DFT results

RuSb in Pnma, under biaxial strain of +0.8% in the (010) plane by DFT-PBEsol => volume 18.2 Å³ per atom; vs observed: unstrained RuSb (Pnma): volume 18.15 Å³/atom (diffraction)